Computed values

DFT-PBEsol run on NiGdO₃ (space group Pnma) finished: net magnetic moment μ = 1.5 Bohr magnetons per atom [expt.: saturation moment per atom = 1.5 μB (powder, in a saturating field, 2 K, magnetization to 14 T)]
DFT-HSE06 run on CuZnBi (space group F-43m) finished: E_f = 0.1 eV/atom
DFT-PBEsol run on NiRb₂Sb₂ (space group Cmcm), (100) facet, film thickness 11.0 Å finished: E_surf = 0.3 J/m2
HISS run on AlYCO (space group P6₃mc), neutral O vacancy defect (Vac_O), 32-atom supercell finished: theoretical widest band gap in the vicinity of the Fermi level = 1.607 eV, theoretical energy of the lowest unoccupied state relative to the highest occupied state = 1.607 eV
PET-OMat-S (machine-learned potential) run on InZnMg (space group P6̄m2) finished: lowest zone-center optical phonon frequency (negative if imaginary) = 66.42 cm^-1
DFT-PBEsol run on VTlF2, (11-20) film, about 10 Å thick (on the ordered crystal's own axes), with Ga for the outermost Tl finished: net magnetic moment μ = 0.7 Bohr magnetons per atom
DFT-HSE06 run on Zn₄Cu₄Ca (space group I4/m), (101) facet, film thickness 7.6 Å (remark: doubtful) finished: DOS near EF (about ±0.2 eV) = 0.341 states/eV per atom
DFT-r2SCAN run on Mg3SeTe2 (space group Cc), (010) surface, 6.7 Å film finished: theoretical smallest valence-to-conduction band gap at the same k-point = 2.813 eV
DFT (LDA) run on Ni₇CoGe₄ (space group Pm), neutral Ni vacancy defect (Vac_Ni) (site 3 of 7), 24-atom supercell finished: DOS near EF (about ±0.4 eV) = 0.524 states/eV per atom
DFT-PBEsol run on ScCu3Ga2 (space group P63/mmc), (10-10) surface, 10.7 Å film finished: E_surf = 1.6 J/m2
DFT-HSE06 run on Mo₅W₇ (space group Cmmm), neutral W vacancy defect (Vac_W) (site 3 of 3), tungsten-rich, 24 atoms/cell (remark: doubtful: it includes the strain energy of another functional's geometry) finished: E_form = 4.1 eV
BEEF-vdW run on IrV₃Ti₂ (space group R3̄m) finished: DOS near EF (about ±0.4 eV) = 0.825 states/eV per atom
MS-PBEl run on Pd₃Ca₂Sb₂ (space group C2/m), (100) facet, film thickness 14.9 Å finished: E_vac − EF = 3.5 eV
r2SCAN+rVV10 run on Ni₂Ti₄O (space group Fd3̄m), substitutional Fe on the Ni site (Fe_Ni), site fraction 1/8 finished: substitution energy E_sub = 0.7 eV
SevenNet-0 (machine-learned potential) run on Li7AuN2 (space group Cmmm), neutral N vacancy, 40-atom cell, from the pure elements finished: E_form = 1.7 eV
PET-OMat-S (machine-learned potential) run on Co₅Fe₁₁ (space group P4/mmm), neutral Co vacancy defect (Vac_Co) (site 2 of 3), iron-rich, 32 atoms/cell finished: E_form = 1.8 eV
DFT-HSE06 run on GaIn₅P₂As₄ (space group P3m1) finished: theoretical widest band gap in the vicinity of the Fermi level = 0.452 eV, theoretical energy of the lowest unoccupied state relative to the highest occupied state = 0.452 eV
DFT-HSE06 run on ZnCd₄STe₄ (space group Cm), substitutional As on the Te site (As_Te) (site 2 of 4), site fraction 1/12 finished: substitution energy E_sub = 1.9 eV
DFT-r2SCAN run on Co₄SrGe₆ (space group I4̄2m), (001) facet, film thickness 8.5 Å finished: ionisation energy = 4.3 eV
PET-OMat-S (machine-learned potential) run on NiSrGe₃ (space group I4mm) (remark: without LO-TO splitting) finished: highest phonon wavenumber at q = 0 (without LO–TO splitting) = 224 cm^-1
r2SCAN+rVV10 run on MnHf₂Ba₃O₉ (space group P3̄m1), neutral interstitial H (Hᵢ), 30-atom supercell, elemental reference states (remark: doubtful: it includes the strain energy of another functional's geometry) finished: E_form = 0.6 eV
vdW-DF2 run on Zr₆SiSb₂ (space group P6̄2m) (remark: doubtful: it includes the strain energy of another functional's geometry) finished: E_f = -0.4 eV/atom
DFT-r2SCAN run on IrFe₃ (space group P4/mmm) finished: unit cell dimension a = 4.170 Å, c-axis lattice parameter = 2.930 Å
DFT-PBEsol run on CuLa₂Si₂ (space group C2/m), substitutional Ga on the Si site (Ga_Si) (3-fold site), site fraction 1/12 finished: substitution energy E_sub = 0.6 eV
HSEsol run on AuCuCs₂Cl₂Br₄ (space group I4/mmm), (100) facet, film thickness 3.7 Å finished: theoretical smallest valence-to-conduction band gap at the same k-point = 1.532 eV
DFT-r2SCAN run on In₄Ti₅ (space group I4/mmm), (110) facet, film thickness 14.3 Å finished: DOS near EF (about ±0.2 eV) = 0.941 states/eV per atom
PET-OMat-S (machine-learned potential) run on HfBaSe₃ (space group P1̄) finished: E_f = -1.6 eV/atom
DFT-HSE06 run on SnWS₄ (space group Cm), 2D sheet, N = 4 layers finished: DOS near EF (about ±0.2 eV) = 0.187 states/eV per atom
DFT-PBEsol run on Ba2RhPdGa (space group P4/nmm) finished: E_f = -0.5 eV/atom
DFT-r2SCAN run on Y₂Mg (space group P4/mmm), (110) facet, film thickness 10.3 Å finished: DOS near EF (about ±0.2 eV) = 1.333 states/eV per atom
N12 run on Cr₃Zr₂Si (space group P6₃/mmc), neutral Zr vacancy defect (Vac_Zr), 36-atom supercell finished: DOS near EF (about ±0.4 eV) = 0.957 states/eV per atom
DFT-PBEsol run on Al₉Ni₅Co (space group R3) finished: E_f = -0.6 eV/atom